Computed values

Ca3SnH2 (space group Cmcm); r2SCAN+rVV10; volume: 21.7 Å³/atom; vs measured: volume = 21.93 Å³/atom (296 K, diffraction)
La4NiPtSb4 (space group P21/m); DFT (r2SCAN); formation energy from the elements: -1.30 eV/atom
CsCrF4 (space group P-62m); DFT (r2SCAN); calculated Eg^dir: 2.76 eV
B5Se9Cl3 (space group P1); r2SCAN+rVV10; formation energy from the elements: -0.35 eV/atom